Simulation summary

1. Al7GaN4P4 [Pm], at 6 GPa: PET-OMat-S (machine-learned potential) volume 14.5 Å^3/atom
2. Mn2SeTe [P-6m2], -0.8% biaxial strain in the (0001) plane: r2SCAN meta-GGA magnetic moment per atom 0.00 μB/atom
3. Co2Pd3Ni3Ge8 [Pm], +1.6% biaxial strain in the (100) plane: DFT (PBE) D(E) averaged from about 0.4 eV below to about 0.4 eV above EF 0.392 states/eV per atom, total energy per atom referenced to zero strain 3.638 meV/atom, direction-averaged in-plane stress σip (positive for tension) 2.212 GPa
4. Pt6CoSi [P4/mmm], at 1.5 GPa: DFT (PBEsol) D(E) averaged from about 0.2 eV below to about 0.2 eV above EF 1.094 states/eV per atom, degree of spin polarisation around EF -37.93 %, maximum local spin moment 2.129 Bohr magnetons
5. TiSiC2 [Cm], -2.4% biaxial strain in the (001) plane: DFT (PBE) computed Eg (direct) 1.071 eV
6. bcc Fe [Im-3m]: DFT (PBEsol) single-crystal elastic constant C12 176.1 GPa, single-crystal elastic constant C44 132.9 GPa, maximum local spin moment 2.137 Bohr magnetons; vs experimental value: C12 = 141 GPa (α, bcc, single crystal, 298 K), C44 = 116 GPa (α, 298 K), ordered moment = 2.2 μB (for Fe, polarized neutron diffraction)
7. CsAgO [Cmcm]: DFT (PBEsol) volume 29.2 Å^3/atom; vs experimental value: CsAgO (I4/m): volume = 27.01 Å³/atom (diffraction)
8. Sc2InGaO6 [R3]: SevenNet-l3i5 (machine-learned potential) single-crystal elastic constant C44 67.49 GPa, Poisson's ratio (Hill) 0.325, longitudinal wave velocity of the polycrystalline aggregate 7.103 km/s, aggregate shear-wave velocity VS 3.616 km/s, elastic Debye temperature θD 529.7 K
9. α-Ge3N4: DFT (PBEsol) (remark: without LO-TO splitting) ω_max(Γ) 876 1/cm; vs experimental value: Ge3N4 (Fd-3m): highest zone-centre phonon = 856 cm⁻¹ (powder, Raman spectroscopy)
10. RbBiZr2O6 [P4/mmm]: HSE06@PBE computed energy band gap 3.40 eV
11. Co2NiC [I-42m]: DFT (PBE) maximum local spin moment 1.450 Bohr magnetons
12. YF3 [Fm-3m]: DFT (PBE) hole effective mass mh* harmonically averaged over directions 2.498 m_e
13. Na6InAuS4 [R-3]: DFT (PBEsol) heat of formation -0.74 eV/atom
14. TiVO4 [Pc], -1.5% biaxial strain in the (010) plane: DFT (PBEsol) volume 9.9 Å^3/atom
15. CsCl-type PdLi: r2SCAN meta-GGA (remark: without LO-TO splitting) ω_max(Γ) 385 1/cm
16. BiSbSe3, 2D sheet, +4% biaxial strain in its plane: DFT (PBEsol) electron affinity (EA) 5.57 eV